DFT results

1. TiPdZn2 (Imm2): DFT (r2SCAN) N(E) within ~0.4 eV of E_F 0.463 states/eV per atom
2. zirconium germanate (I41/a, no. 88): DFT (PBEsol) unit-cell edge length a 4.869 Å, lattice constant c 10.54 Å, crystal density 6.061 g/cm³, average nearest-neighbor distance 1.840 Å, distance from zirconium to the closest atom in its first coordination shell 2.137 Å, distance from zirconium to the furthest atom in its first coordination sphere 2.259 Å [expt.: a = 4.866, c = 10.55 Å]
3. Ag3Zr2 (P4/nmm, no. 129): MS-PBEl calculated band gap 0.0 eV
4. AlInO3 (R3m, no. 160), +1% uniaxial deformation along [11-20]: DFT (PBEsol) volume 11 Å³/atom
5. ZrRuAuZn (Pmmm): DFT (PBEsol) electrical resistivity at 300 K 21 μΩ cm
6. WVHf2 (Fm-3m, no. 225): hybrid DFT (HSE06) volume 19 Å³/atom
7. BSi2P (I-42d, no. 122), at a pressure of 6 GPa: hybrid DFT (HSE06) volume strain ε_V -4.207 %
8. AlGa3N3As (P3m1, no. 156): DFT (PBEsol) frequency of the lowest Γ-point optical mode (negative values denote imaginary frequencies) 59.72 cm^-1
9. SnPb3O6 (R-3, no. 148): DFT (PBEsol) unit-cell edge length a 5.936 Å, lattice constant c 14.17 Å, crystal density 9.632 g/cm³, average nearest-neighbor distance 2.179 Å
10. MgO (P42/mnm): rigid-ion Morse (force field) volume 13 Å³/atom [expt.: MgO (Fm-3m): volume 9.34 Å³/atom (296 K, diffraction)]
11. niobium mononitride (Cm, no. 8): PET-OMat-S (machine-learned potential) volume 12 Å³/atom [expt.: NbN (Fm-3m): volume 10.50 Å³/atom (diffraction)]
12. Mg2CdZn2S5 (I-4m2), +3% biaxial strain in the (001) plane, other dimensions held: DFT (PBEsol) energy relative to the unstrained structure 15.90 meV per atom, avg. in-plane stress (+ = tension) 3.704 GPa
13. CuMgP (P63mc, no. 186): MS1 electron effective mass 0.34 m_0
14. Gd2BiO2 (I4/mmm), +2% biaxial strain in the (001) plane: DFT (PBEsol) volume 21 Å³/atom
15. In2B3As3Sb2 (Imm2, no. 44), at a pressure of 16 GPa: hybrid DFT (HSE06) volume 18 Å³/atom
16. LaFClI (R3m, no. 160), +1.5% biaxial strain parallel to (0001), zero out-of-plane strain: r2SCAN+D3(BJ) frequency of the lowest Γ-point optical mode (negative values denote imaginary frequencies) 77.17 cm^-1
17. CoGeN2 (P63/mmc, no. 194): DFT (PBEsol) ΔE_f 0.3 eV atom⁻¹
18. Mg2SrPAs (P3m1, no. 156): DFT (PBEsol) frequency of the lowest Γ-point optical mode (negative values denote imaginary frequencies) 115.2 cm^-1, ε_∞ (isotropic average) 8.447, lattice thermal conductivity at 300 K, averaged over x, y and z 6.027 W m-1 K-1, lattice thermal conductivity perpendicular to the c axis at 300 K 6.445 W m-1 K-1, κ_L,c(300 K) 5.191 W m-1 K-1, mean κ_lat of the monoisotopic crystal at T = 300 K 6.091 W m-1 K-1
19. rhombohedral perovskite potassium niobium oxide, +1% (0001) biaxial strain: DFT (PBEsol) energy relative to the unstrained structure 2.243 meV per atom, avg. in-plane stress (+ = tension) 2.728 GPa
20. antimony sulfobromide (C2/m, no. 12): MACE-MPA-0+D3(BJ) (machine-learned potential) (remark: without LO-TO splitting) highest phonon wavenumber at q = 0 (without LO–TO splitting) 311 cm^-1
21. NaAsS2 (C2/c, no. 15): DFT (PBEsol) ΔE_f -0.6 eV atom⁻¹
22. BiSc2LiO6 (R3, no. 146): DFT (LDA) (remark: doubtful: it includes the strain energy of another functional's geometry) ΔE_f -2.7 eV atom⁻¹
23. calcium nitride chloride (R-3m, no. 166): HSE06+BSE electron–hole binding energy of the lowest direct excitonic state 0.622 eV, E_X (lowest bright state) 2.954 eV, n(589 nm) with excitonic effects 2.286
24. Ti2WAl3 (Cmmm): DFT (LDA) calculated band gap 0.0 eV